Computed values

| Compound | Symmetry | System | Method | Result | observed |
|---|---|---|---|---|---|
| Ca3NBr3 | P21/m | - | HSE | calculated VBM–CBM gap 3.74 eV | - |
| inverse Heusler Fe₂CoGe | - | - | r²SCAN | max. atomic moment 2.84 μB; saturation magnetic polarisation J_s 1.49 T; abs(P(E_F)) 40 %; min(E_non-FM) − E_FM 100 meV per magnetic atom | saturation moment per atom = 1.25 μB (polycrystal, 5 K, SQUID magnetometry at 5 T) |
| LiBeBO3 | P-1 | - | HSE | calculated E_g^dir 8.30 eV | - |
| ZrTa₂Se₆ | C2/m, monoclinic | - | r2SCAN+rVV10 | average voltage vs. Li down to 0.05 V 1.27 V; gravimetric Li capacity (0.05 V lower cut-off) 347 mAh/g; ΔV/V (Li half-cell, discharged to 0.05 V) 82 % | - |
| titanite-type CaAlSiO₄F | - | - | r²SCAN | total magnetic moment per atom 0.00 μ_B/atom | - |
| As₂TeS₂ | C2/m, monoclinic | (201̄) surface | r2SCAN+rVV10 | surface energy per unit area 0.31 J m-2 | - |
| Sn₂SeS | P2₁/m, monoclinic | - | G0W0 with spin-orbit coupling | calculated VBM–CBM gap 1.17 eV | - |
| Fe₃Al₂Si | P3̄m1, trigonal | - | r2SCAN+DMFT at 600 K with a fixed double counting, paramagnetic | energy gap from paramagnetic DMFT 0.0 eV; m*/m_band (DMFT) 1.40; γ_DMFT per f.u. 19.7 mJ/(mol K²); maximum DMFT instantaneous local moment √⟨m_z²⟩ 1.59 μB; DMFT long-time local moment along one axis in the paramagnetic state, maximum over sites 0.30 μB | - |
| perovskite SrBiO₃ | - | (113̄) surface | r²SCAN | surface energy per unit area 0.71 J m-2 | - |
| corundum-type Rh₂O₃ | - | - | HSE | calculated E_g^dir 2.71 eV | Rh2O3 (III, Pbca): band gap = 1.2 eV |
| Li₃N | P6/mmm, hexagonal | - | diffusion Monte Carlo on cohesion (with LDA's fixed nodes) | DMC cohesive energy 2.85 eV atom⁻¹ | - |
| C6F8 | P21/c | (101) surface | r2SCAN+D4 | surface energy per unit area 0.09 J m-2 | - |
| TlSeS | C2, monoclinic | (101̄) surface | r2SCAN+rVV10 | surface energy per unit area 0.31 J m-2 | - |
| ScTi₂Co₃ | P4/mmm, tetragonal | - | r2SCAN+DMFT at 600 K with a fixed double counting, paramagnetic | energy gap from paramagnetic DMFT 0.0 eV; DMFT instantaneous local magnetic moment 1.584 μB; DMFT persistent local moment 0.35 μB | - |
| TiRe₃ | Immm, orthorhombic | - | r²SCAN | shear modulus of elasticity 156 GPa; Young's modulus E 402 GPa | - |
| Y₂CuGe₄ | Amm2, orthorhombic | - | r²SCAN | mass density 6.42 g/cm3; formation energy with respect to competing phases 22 meV atom⁻¹; electronic DOS g(E_F) 0.27 per eV per atom | - |